formula & symmetry & theory & remark & result & experimental value \\
\hline
tetragonal Mg₂CdZnS₄ & I-42m & HSE06 hybrid DFT & - & calculated min. direct gap 3.44 eV; calculated band gap with SOC 3.41 eV; density ρ 3.25 g/cm³; ΔE vs. competing phases 16 meV per atom & - \\
hexagonal AgCuGa₂O₄ & P-6m2 & HSE06 hybrid DFT & - & calculated min. direct gap 3.01 eV; calculated band gap with SOC 1.63 eV & - \\
Tl3BS3 & P21/m & HSE06 hybrid DFT & - & calculated min. direct gap 1.83 eV & - \\
monazite lanthanum phosphate & - & r2SCAN meta-GGA & - & calculated min. direct gap 5.39 eV & band gap 8.7 eV \\
monoclinic Bi₂MnScO₆ & P2₁/c & HSE06 hybrid DFT & - & calculated min. direct gap 2.68 eV & - \\
triclinic Sr₄Al₂O₆(O₂) & P1 & r2SCAN meta-GGA & - & calculated min. direct gap 4.00 eV & - \\
orthorhombic SmAsTe & Pnma & HSE06 hybrid DFT & 4f levels left out & calculated min. direct gap 0.52 eV & - \\
vanadium dioxide(B) & C2/m & HSE06 hybrid DFT & - & calculated min. direct gap 1.31 eV & - \\
triclinic In₅SnSb₃Te & P1 & HSE06 hybrid DFT & - & calculated min. direct gap 0.31 eV & - \\
orthorhombic Li₄Sc₂O₅ & Cmmm & HSE06 hybrid DFT & - & calculated min. direct gap 5.09 eV & - \\
monoclinic Ho₃ONSe₂ & C2/m & HSE06 hybrid DFT & 4f levels left out & calculated min. direct gap 2.95 eV & - \\
monoclinic BaAl₄O₇ & C2/c & HSE06 hybrid DFT & - & calculated min. direct gap 5.41 eV; calculated band gap with SOC 5.41 eV & - \\
orthorhombic potassium chromate & Pnma & HSE06 hybrid DFT & - & calculated min. direct gap 4.52 eV & - \\
triclinic Li₅Fe₃As₂O₁₀ & P1 & r2SCAN+U & - & calculated min. direct gap 2.26 eV; calculated band gap with SOC 2.26 eV & - \\
monoclinic Ca₂P₂Se₆ & P2₁/c & HSE06 hybrid DFT & - & calculated min. direct gap 3.22 eV & - \\
monoclinic Ba₂BiNbO₆ & C2/m & HSE06 hybrid DFT & - & calculated min. direct gap 3.10 eV & Ba2BiNbO6 (double perovskite, R-3): smallest direct gap 3.24 eV (film, UV-vis transmission and reflection) \\
Zn2SiS4 & I-42m & r2SCANh & - & calculated min. direct gap 4.40 eV; density ρ 3.29 g/cm³; ΔE vs. competing phases 6 meV per atom & - \\
Hf3SnO8 & P2 & HSE06 hybrid DFT & - & calculated min. direct gap 5.65 eV; calculated band gap with SOC 5.52 eV; density ρ 8.90 g/cm³; ΔE vs. competing phases 31 meV per atom & - \\
CaAl2O4 & P21/m & HSE06 hybrid DFT & - & calculated min. direct gap 6.97 eV & - \\
luzonite-type InGa₃P₄ & - & HSE06 hybrid DFT & - & calculated min. direct gap 2.08 eV & - \\
rhombohedral InAlAs₂ & R3m & r2SCAN meta-GGA & - & calculated min. direct gap 1.06 eV & - \\
monoclinic CaSnGeO₅ & C2/c & HSE06 hybrid DFT & - & calculated min. direct gap 4.53 eV & - \\
DyPaO4 & P4/mmm & HSE06 hybrid DFT & 4f levels left out & calculated min. direct gap 4.36 eV; calculated band gap with SOC 3.97 eV & - \\
chalcopyrite CdSnP2 & I-42d & HSE06 hybrid DFT & - & calculated min. direct gap 1.20 eV & band gap 1.23 eV (77 K, direct, A transition, photoluminescence) \\
trigonal BaBAsO₅ & P3₁21 & HSE06 hybrid DFT & - & calculated min. direct gap 5.87 eV; calculated band gap with SOC 5.87 eV; density ρ 4.56 g/cm³; ΔE vs. competing phases -24 meV per atom & - \\
hexagonal BaSnGe₃O₉ & P-6c2 & HSE06 hybrid DFT & - & calculated min. direct gap 5.00 eV & - \\
tetragonal MgBe₂N₂ & I4/mcm & HSE06 hybrid DFT & - & calculated min. direct gap 4.29 eV & - \\
chalcopyrite silver aluminum telluride & - & r2SCAN+rVV10 & - & calculated min. direct gap 1.71 eV & band gap 2.27 eV \\
Cs2LiLa(BO3)2 & Pbcm & HSE06 hybrid DFT & - & calculated min. direct gap 6.09 eV; calculated band gap with SOC 6.09 eV & - \\
double perovskite Ba2MnWO6 & Fm-3m & r2SCAN+U & - & calculated min. direct gap 2.43 eV & - \\
NOF & P212121 & HSE06 hybrid DFT & - & calculated min. direct gap 5.14 eV & - \\
rhombohedral calcium magnesium oxide & R-3m & HSE06 hybrid DFT & - & calculated min. direct gap 6.05 eV & - \\